DFT results

DFT (PBE) gives In2GaSbAs2 in P3m1 a volume per atom of 29.6 Å^3/atom. DFT (PBEsol) predicts that TaWGeSi3 in Amm2 has a volume per atom of 14.3 Å^3/atom. PBE+D3(BJ) predicts that 2H-TaS2 in P63/mmc has a volume per atom of 18.9 Å^3/atom. Experiment gives it a volume of 19.18 Å³/atom (diffraction). MACE-MPA-0 (machine-learned potential) predicts that TaNbCN in R3m has a volume per atom of 11.2 Å^3/atom. GFN1-xTB (tight binding) gives rock-salt PbTe in Fm-3m a volume per atom of 30.1 Å^3/atom. Measurements on PbTe (Fm-3m) find a volume of 29.18 Å³/atom (diffraction). r2SCAN meta-GGA predicts that Hf3NiSi4 in Pm has a volume per atom of 16.1 Å^3/atom. GFN1-xTB (tight binding) gives AlGa2BP4 in P-42m a volume per atom of 19.5 Å^3/atom. DFT (PBEsol) gives alpha-cobalt metal in P6_3/mmc a volume per atom of 10.3 Å^3/atom. As measured, Co (P63/mmc) has a volume of 11.08 Å³/atom (diffraction).